First-principles data

Crystal, Space group, expt., Method, Mean atomic volume [Å³ per atom]
Sr4SnN4, P-1, -, r²SCAN, 19.3
2H-MoS2, "P63/mmc, No. 194", volume = 17.86 Å³/atom (diffraction), vdW-DF-cx, 17.6
cubic Sr2BeWO6, "Fm-3m, No. 225", -, r²SCAN, 11.2
tetragonal MgInGaS4, "P4122, No. 91", -, r²SCAN, 20.5
triclinic KNaPd2P4, "P-1, No. 2", -, r²SCAN, 18.4
hexagonal AcP, "P63/mmc, No. 194", -, HSE, 31.6
rhombohedral Zn2InTaO6, "R3, No. 146", -, r²SCAN, 11.4
tetragonal CsYH4, "P4/mbm, No. 127", -, r²SCAN, 20.7
monoclinic Ag3ZrO4, "C2/m, No. 12", -, r²SCAN, 15.7
Ga2BiSb, I-42d, -, r²SCAN+rVV10, 29.9
rhombohedral NaSi2(AsO4)3, "R-3, No. 148", -, r²SCAN+rVV10, 11.4
orthorhombic BaPd2Sn, "Pmmn, No. 59", -, r²SCAN, 26.0
β-ZnP2O6, -, "volume = 13.17 Å³/atom (293 K, diffraction)", r²SCAN, 13.2
RbAl2Hf2N5, P-3m1, -, r²SCAN+rVV10, 12.9
Mn3Co2As5, P63/mmc, -, r²SCAN, 15.9
Bi2NiMn2O8, C2/m, -, r²SCAN+U+rVV10, 12.4
orthorhombic Bi4Sc4TiSn3O24, "Cmm2, No. 35", -, r²SCAN+rVV10, 12.4
Li3Ba2AgTe4, Pmc21, -, r²SCAN+rVV10, 29.0
orthorhombic ZnBeSi2N4, "Pmc21, No. 26", -, HSE, 9.3
trigonal HfHgB, "P-3m1, No. 164", -, r²SCAN, 15.6
tetragonal CuHgZnScTe4, "I-4, No. 82", -, r²SCAN, 31.1
trigonal Bi2WO6, "P321, No. 150", "Bi2WO6 (Pca21): volume = 13.53 Å³/atom (296 K, diffraction)", r²SCAN, 14.5
CuZn6Be6GeS14, R3, -, r²SCANh, 17.4
Si3N4, C2/m, "Si3N4 (P63/m): volume = 10.40 Å³/atom (295 K, diffraction)", r²SCAN, 11.2
monoclinic Ti3N4H, "Cm, No. 8", -, r²SCAN, 9.3
monoclinic Mn2As2O7, "C2/c, No. 15", "Mn2As2O7 (C2/m): volume = 12.57 Å³/atom (295 K, diffraction)", r²SCAN, 12.6
trigonal Mg6V2O9, "P-31m, No. 162", -, HSE, 9.7
trigonal Y2ThO4ClF, "P-3m1, No. 164", -, r²SCAN, 16.1
monoclinic Lu7HfV8O24, "Pm, No. 6", -, r²SCAN, 10.8
orthorhombic Ce3BiGe4O16, "C222, No. 21", -, r²SCAN, 13.5
rhombohedral CeUSb2, "R-3m, No. 166", -, r²SCAN, 32.9
tetragonal AgCuMgSiTe4, "I-4, No. 82", -, r²SCAN+rVV10, 29.0